Calculated properties

1. Au2PdAg (Fm-3m): r2SCAN-L density of states within about 0.2 eV of the Fermi level 0.284 states/eV per atom, mean Fermi velocity 9.128 10⁵ m/s
2. high-pressure clinoenstatite (MgSiO3) (C2/c): r2SCAN+rVV10 (remark: doubtful: it includes the strain energy of another functional's geometry) energy of formation -3.16 eV/atom; vs observed: MgSiO3 (enstatite (orthorhombic), Pbca): formation enthalpy -1545.6 kJ/mol (298.15 K)
3. TaVSi6C8 (Pm), +3% strain along [100], no Poisson relaxation: MACE-MPA-0 (machine-learned potential) energy relative to the unstrained cell 11.02 meV/atom, uniaxial stress, positive in tension 10.31 GPa
4. Se2I (C2/m): rev-vdW-DF2 lattice constant a 13.96 Å, lattice constant b 3.821 Å, lattice constant c 7.664 Å, density 5.088 g/cm³, mean distance to the nearest neighbour 2.655 Å, β of the conventional cell 114.5 °
5. Mg2Pd6B (Fm-3m), uniaxially strained by -1.5% along [110]: r2SCAN volume 14.5 Å³/atom
6. C2H8N2 (P21/c), at a pressure of 3 GPa: PET-OMAD-S+D3(BJ) (machine-learned potential) volume 5.6 Å³/atom; vs observed: C2H8N2 (P21/c) at ambient pressure: volume 6.74 Å³/atom (296 K, diffraction)
7. B-Ta2O5 (C2/c), -3% uniaxial strain along [100]: r2SCAN energy relative to the unstrained cell 9.750 meV/atom, uniaxial stress, positive in tension -8.407 GPa
8. Cs2MgIBr3 (Immm), at a pressure of 1.5 GPa: r2SCAN calculated band gap 4.08 eV
9. SrPd2AsP3 (Imm2): LDA calculated band gap 0.00 eV
10. Sn2HfS6, sheet: HSEsol ionization energy 7.30 eV
11. Ti2Ni2SiGe (P21/m), at 8 GPa: r2SCAN longest distance from Ni to its first shell of neighbours 2.938 Å, change in volume -4.032 %
12. FeMg6Ge2 (P-62m): MACE-MPA-0 (machine-learned potential) volume 18.9 Å³/atom
13. Zn5HgSe3Te3 (P3m1), +2.25% [11-20]/[1-100] shear strain: Stillinger-Weber (force field) energy relative to the unstrained cell 1.163 meV/atom, shear stress 0.637 GPa
14. Mg2Sc2O5 (P63/mmc): SevenNet-l3i5 (machine-learned potential) (remark: without LO-TO splitting) top optical phonon 650 cm-1
15. W2AlInS8 (Cm): r2SCAN-L (remark: doubtful: it includes the strain energy of another functional's geometry) energy of formation -0.68 eV/atom
16. Sc5CoGa4 (P4/mmm): MS-PBEl (remark: doubtful: it includes the strain energy of another functional's geometry) energy of formation -0.59 eV/atom
17. Au2GaAsSe4 (I-4): PBEsol median energy of the optical transitions 1.856 eV
18. copper dibromide (I-42d): r2SCAN density 4.586 g/cm³, mean distance to the nearest neighbour 2.367 Å, lattice constant a 5.542 Å, lattice constant c 10.53 Å, mean distance from the Cu site to its 4 nearest neighbours 2.367 Å; vs observed: CuBr2 (monoclinic, C2/m): density 4.77 g/cm³
19. Cs4Hg2AsSb (Amm2): PET-OMat-S (machine-learned potential) (remark: without LO-TO splitting) top optical phonon 151 cm-1
20. molybdenum(IV) bromide (C2/m), uniaxially strained by +1.6% along [001]: rVV10 largest spin moment on one atom 0.759 μB, energy relative to the unstrained cell 0.329 meV/atom, uniaxial stress, positive in tension 0.216 GPa
21. Rb2LaSbTe3S (Pm): r2SCAN+D3(BJ)+SOC (remark: doubtful) mean electron mass 0.33 m_e
22. manganese fluorotitanate (R-3): SCAN (remark: doubtful) hole mass (harmonic mean over directions) 1.930 m_e
23. InGa2Al3As6 (R3): PET-MAD-S 1.6+D3(BJ) (machine-learned potential) shear modulus (Hill average) 37.26 GPa, Young's modulus (Hill average) 94.29 GPa, elastic constant C11 122.6 GPa, elastic constant C12 46.63 GPa, elastic constant C13 30.34 GPa, elastic constant C33 143.0 GPa
24. CoAg6 (R-3m): vdW-DF2 (remark: doubtful: it includes the strain energy of another functional's geometry) energy of formation 0.31 eV/atom